Calculated properties

| formula | symmetry | system | theory | remark | result | experiment |
|---|---|---|---|---|---|---|
| Cu3Ag | Pmmn | - | PET-OMat-S (machine-learned potential) | - | bulk modulus B_0 124 GPa | - |
| BaTi2O5 | Pnma | +0.75% (100) biaxial strain | MACE-MPA-0 (machine-learned potential) | - | V/N 14.3 Å3/atom | unstrained BaTi2O5 (C2): volume 12.70 Å³/atom (293 K, diffraction) |
| Fe3CuPtNi7 | Pmmm | - | hybrid DFT (HSE06) | - | average DOS within approximately ±0.4 eV of the Fermi level 0.263 states/eV per atom; spin polarisation in the vicinity of the Fermi level -28.40 %; largest local spin magnetic moment μ_spin 3.580 μ_B | - |
| Zr5Zn2Al | I4/mmm | - | r2SCAN+SOC | - | calculated band gap 0.00 eV | - |
| Fe3Al | I4/mmm | - | OFR2 | - | magnetic moment 1.49 μB/atom | Fe3Al (Fm-3m): saturation moment per atom 1.3 μB |
| scheelite-type LaAsO4 | - | - | DFT-PBEsol | - | V/N 13.3 Å3/atom | - |
| KBiSSe | Cm | - | DFT-PBEsol | - | effective mass of electrons 0.20 mₑ | - |
| Fe4Ni2ZnGa | P-4m2 | - | DFT-PBEsol | - | mass density 8.755 g/cm3; mean nearest-neighbour (NN) spacing 2.446 Å; a-axis length 3.993 Å; unit cell dimension c 5.660 Å; average Zn-site bond length (14 nearest neighbors) 2.610 Å | - |
| FeNiCu2 | P4mm | - | hybrid DFT (HSE06) | - | magnetic moment 0.92 μB/atom | - |
| Mn3FeCo2Ni6 | Pmm2 | +2% biaxial strain in the (001) plane | DFT (r2SCAN) | doubtful: it relaxed to a cell whose proportions differ from the given one's by over 8% | average DOS within approximately ±0.4 eV of the Fermi level 0.571 states/eV per atom; spin polarisation in the vicinity of the Fermi level -49.31 %; largest local spin magnetic moment μ_spin 3.688 μ_B; strain energy 9.204 meV per atom; mean in-plane normal stress in the tension-positive convention 6.251 GPa | - |
| Y3Ga2PbGe | Cm | - | DFT-PBEsol | - | formation enthalpy -0.70 eV/atom | - |
| CS2 | Cmce | - | HSE06+D3 | - | V/N 29.5 Å3/atom | - |